Computed values

CaGaNO [Pca21] / HSE12 / theoretical smallest direct gap 3.470 eV
orthorhombic MgSrS2 [Pmmn, #59] / HSEsol / theoretical smallest direct gap 3.232 eV
α-SnSe [Pnma, #62] / HSE06 / theoretical smallest direct gap 1.410 eV; vs lab value: smallest direct gap 1.3 eV
tetragonal zircon VBiO4 [I41/amd, #141], under biaxial strain of +2.4% in the (001) plane, other dimensions fixed / PBE0 / theoretical smallest direct gap 4.753 eV
rhombohedral Ga2BaB2Se7 [R32, #155] / PBEsol / theoretical smallest direct gap 1.167 eV
orthorhombic C2N2 [Pbca, #61] / evGW@r2SCAN / theoretical smallest direct gap 9.943 eV
O3-ScNaO2, +4.5% shear deformation between [0001] and [1-100] / DD-RSH-CAM / theoretical smallest direct gap 8.124 eV / median energy of the optical transitions 12.13 eV
orthorhombic BeSe2 [Pnnm, #58], at a pressure of 4 GPa / PBE0 / theoretical smallest direct gap 1.976 eV
orthorhombic ordered Mg0.4Hg0.6Se0.2S0.2Te0.6 [C2221, #20], cell parameters taken from Mg2Cd3SeSTe3 / HSE06 / theoretical smallest direct gap 1.054 eV
chalcopyrite InCuTe2 / MS-PBEl / theoretical smallest direct gap 0.211 eV; vs lab value: band gap 0.95 eV (chalcopyrite, 298 K)
rhombohedral AuSr2O2I [R-3m, #166], cell parameters taken from Ba2AuO2I / LAK / theoretical smallest direct gap 2.780 eV
fergusonite LuNbO4 [C2/c], +2% uniaxial strain along [010], other dimensions held / HSE12s+SOC / theoretical smallest direct gap 5.736 eV / hole mass (harmonic mean over directions) 1.684 m_e / energy relative to the unstrained cell 3.518 meV/atom / uniaxial stress, positive in tension 4.666 GPa
CdHg2ZnTe4 [R3m] / GW (G₀W₀@r2SCAN) / theoretical smallest direct gap 0.686 eV
rhombohedral As2SeTe2 [R-3m, #166], cell parameters taken from Sc2SeTe2 / LDA / theoretical smallest direct gap 0.336 eV
gamma-TeO2 [P212121, #19], +2.25% shear deformation between [010] and [100] / DD-r2SCANH / theoretical smallest direct gap 5.426 eV; vs lab value: unstrained TeO2 (alpha-TeO2 (paratellurite), P41212): smallest direct gap 3.79 eV (powder, diffuse reflectance spectroscopy)
cubic VNa3Te4 [P-43m, #215], cell parameters taken from Ag3VTe4 / HSE06 / theoretical smallest direct gap 1.830 eV / hole mass (harmonic mean over directions) 1.147 m_e
monoclinic InScY2Na4S8 [C2/m, #12] / HSE06 / theoretical smallest direct gap 2.214 eV / median energy of the optical transitions 6.859 eV
monoclinic ZnCd3Mg2S6 [P2/m, #10] / PBEsol (remark: doubtful: the gap is so narrow that the bands may be crossed or inverted) / theoretical smallest direct gap 0.806 eV
rhombohedral ZnGaInO4 [R3m, #160] / r2SCAN / theoretical smallest direct gap 1.766 eV; vs lab value: ZnGaInO4 (R-3m): band gap 3.27 eV (powder, optical gap)
Pb3HgTe4 [R-3m] / HSE06 / theoretical smallest direct gap 1.070 eV
monoclinic Cu2SO3 [P21/c, #14], ε_biax = -0.8% in the (010) plane / HSE06 / theoretical smallest direct gap 3.364 eV / median energy of the optical transitions 8.389 eV
C2F6Se [P21/m], at 3 GPa / B3LYP / theoretical smallest direct gap 4.625 eV
monoclinic ordered MgCu2Si0.5Ge0.5S3Se [Cm, #8] / PBEsol / theoretical smallest direct gap 0.856 eV
orthorhombic MoV2O8 [Cmm2, #35], ε_biax = +2% in the (010) plane / HSE06 / theoretical smallest direct gap 2.583 eV